Within r2SCAN+D3(BJ), a (10-10) film of SiO2 (about 7 Å thick, with Se for the outermost O) is found to have an ionization potential of 6.39 eV.
Within r2SCAN, the (11-20) surface of LiZnSb in P63mc (8.7 Å film) is found to have an ionization potential of 4.12 eV.
The (110) surface of CaCrO4 in I41/amd (7.8 Å film) was studied in WC (remark: doubtful), where its ionization potential equals 7.20 eV.
Within PBE0@PBE, a sheet of In8Te2Se5S in Pm (1 layer) is found to have an ionization potential of 6.66 eV.
Within LDA, SiGe (110) in Imm2, orthorhombic (hydrogen-terminated film, 10.3 Å thick) is found to have an ionization potential of 4.55 eV.
Within AM05, NaBiSSe (11-20) in R3m, rhombohedral (6.1 Å thick film) is found to have an ionization potential of 4.41 eV.
The (001) surface of rock-salt SrS in Fm-3m (17.9 Å film) was studied in r2SCAN, where its ionization potential equals 4.75 eV.
Within PBEsol+D3(BJ), a 2D form of 2H ε-gallium selenide (2-layer slab) is found to have an ionization potential of 5.47 eV. Measurements on GaSe (P-6m2) find an ionisation energy of 5.4 eV (ultraviolet photoemission in ultrahigh vacuum).
Within PBE, the (100) surface of Ag2Tl2AsCl in Pmn21 (4.6 Å film) is found to have an ionization potential of 4.56 eV.
rhombohedral perovskite cesium germanium bromide (11-20) (8.0 Å thick film) was studied in PBE0@PBE, where its ionization potential equals 6.68 eV.
The (10-10) surface of Sn3SSe2 in P-3m1 (7.2 Å film) was studied in PBE, where its ionization potential equals 4.93 eV.
The (110) surface of CdZnTe2 in I-42d (8.9 Å film) was studied in HSE06@PBE, where its ionization potential equals 5.68 eV.
A 2D form of BiSbTe3 was studied in HSE06@PBE, where its ionization potential equals 5.28 eV.
A sheet of GeSb2SeTe3 was studied in PBEsol (remark: doubtful), where its ionization potential equals 4.33 eV.
Within PBEsol, the (010) surface of monoclinic ZrO2 in P21/c (10.5 Å film) is found to have an ionization potential of 3.69 eV.
Within PBE, Sn4PbS3Te2 (11-20) in R3m, rhombohedral (8.6 Å thick film) is found to have an ionization potential of 4.55 eV.
Within LAK, delafossite silver indium oxide (11-20) in R-3m, rhombohedral (8.2 Å thick film) is found to have an ionization potential of 5.21 eV.
The (100) surface of Ga2AlAs3 in Imm2 (8.0 Å film) was studied in r2SCAN+D3(BJ)-ATM, where its ionization potential equals 5.36 eV.
Within PBE, ZrTiS4 (010) in P2_1/m, monoclinic (7.5 Å thick film) is found to have an ionization potential of 6.50 eV.
A 2D form of Ge4SSeTe2 in P2_1/m, monoclinic (layer count 1) was studied in rev-vdW-DF2, where its ionization potential equals 4.65 eV.
Within PBE+D3(BJ), a 2D form of BiSbTe2Se (remark: doubtful) is found to have an ionization potential of 5.46 eV.
CdHgZn2S4 (010) in Cm, monoclinic (7.9 Å thick film) was studied in HSE06@PBE, where its ionization potential equals 6.71 eV.
The (010) surface of Ge2Sb2Te5 in Cm (6.0 Å film) was studied in PBEsol, where its ionization potential equals 4.37 eV.
Within PBE, the (010) surface of InGaN2 in Pmc21 (11.8 Å film) is found to have an ionization potential of 5.09 eV.